Pd3Ge (I4/mcm) by DFT-r2SCAN => density of states at the Fermi level 0.146 per eV per atom
RhAsS (Pca21) by DFT-r2SCAN => calculated electronic band gap 1.36 eV; vs experimental value: RhAsS (phase not stated): band gap = 1.2 eV
NiAs-type chromium(II) telluride by DFT-HSE06 => calculated electronic band gap 0.00 eV; vs experimental value: band gap = 0 eV (B8_1 (NiAs type), metallic, no gap)
Cr2H3(NH2)3 (Cmm2) by r2SCAN+rVV10 => D_calc 2.01 g/cm^3, atomization energy per atom 3.37 eV/atom
TiCoP (P-62m) by DFT-r2SCAN => maximum atomic magnetic moment μ_max 0.58 Bohr magnetons, spontaneous magnetization 0.18 T, modulus of the electron spin polarization P(EF) 11 %, energy change from FM to the most stable non-FM ordering 6 meV per magnetic atom
RbNiSnO4 (C2/m) by DFT-r2SCAN => D_calc 5.10 g/cm^3, formation energy ΔEcp relative to the most competing phases 41 meV atom⁻¹, atomization energy per atom 4.41 eV/atom
Mn2GaC MAX phase by DFT-r2SCAN => maximum atomic magnetic moment μ_max 2.38 Bohr magnetons, spontaneous magnetization 0.00 T, modulus of the electron spin polarization P(EF) 0.0 %, energy change from FM to the most stable non-FM ordering -21 meV per magnetic atom; vs experimental value: Mn2GaC (P63/mmc): ordered moment = 1.51 μB (film, 150 nm, for Mn, 300 K, neutron diffraction)
Li3Nd2LuSe2S4 (P-3m1) by DFT-r2SCAN => atomic volume 22.2 Å³ per atom
BaBe3O4 (P-62c) by DFT-HSE06 => calculated electronic band gap 5.88 eV
Li2Pt4ZnAl (P4/mmm) by DFT-r2SCAN => magnetic moment 0.00 Bohr magnetons per atom
Tl2Fe3S4 (Ibam) by DFT-r2SCAN => D_calc 6.00 g/cm^3, formation energy ΔEcp relative to the most competing phases -15 meV atom⁻¹, atomization energy per atom 3.88 eV/atom; vs experimental value: density = 6.15 g/cm³ (Cs2Mn3S4 type, X-ray density, X-ray diffraction)
Cs2Ba2Sr2W2O11 (P1) by DFT-PBEsol => magnetic moment 0.00 Bohr magnetons per atom
BaGeTeO6 (P312) by r2SCAN+rVV10 => D_calc 5.51 g/cm^3, formation energy ΔEcp relative to the most competing phases -51 meV atom⁻¹, atomization energy per atom 4.90 eV/atom
cubic strontium titanium trioxide by DFT-r2SCAN => bulk modulus K 190 GPa; vs experimental value: bulk modulus = 177 GPa (cubic perovskite, 298 K)
TeO3 (P6322) by DFT-r2SCAN => D_calc 6.65 g/cm^3, formation energy ΔEcp relative to the most competing phases 76 meV atom⁻¹, atomization energy per atom 3.55 eV/atom; vs experimental value: TeO3 (R-3c): density = 5.1 g/cm³
GdAuAl3 (P4/nmm) by DFT-r2SCAN (remark: the magnetic order is undecided) => magnetic moment 1.44 Bohr magnetons per atom
Rb3NiF5 (P4/mmm) by r2SCAN+U => calculated electronic band gap 5.16 eV
Ac2CrMoO6 (P21/c) by r2SCAN+U => maximum atomic magnetic moment μ_max 2.37 Bohr magnetons, spontaneous magnetization 0.00 T, energy change from FM to the most stable non-FM ordering -97 meV per magnetic atom
AgAuTe (Cmcm) by r2SCAN+rVV10 => magnetic moment 0.00 Bohr magnetons per atom
MgCd2WO6 (R3) by r2SCANh => calculated electronic band gap 3.85 eV
Li2Th3Sb2O4 (I4/mmm) by DFT-r2SCAN => formation energy per atom -2.72 eV/atom
CuTiCl6 (P2) by r2SCAN+U+rVV10 => formation energy per atom -1.28 eV/atom
FeCrVO7 (P-1) by r2SCAN+U => calculated Eg (Li-filled) 0.36 eV
FeCoNiSi (F-43m) by DFT-r2SCAN => D_calc 7.58 g/cm^3, formation energy ΔEcp relative to the most competing phases 117 meV atom⁻¹, atomization energy per atom 4.98 eV/atom, density of states at the Fermi level 0.40 per eV per atom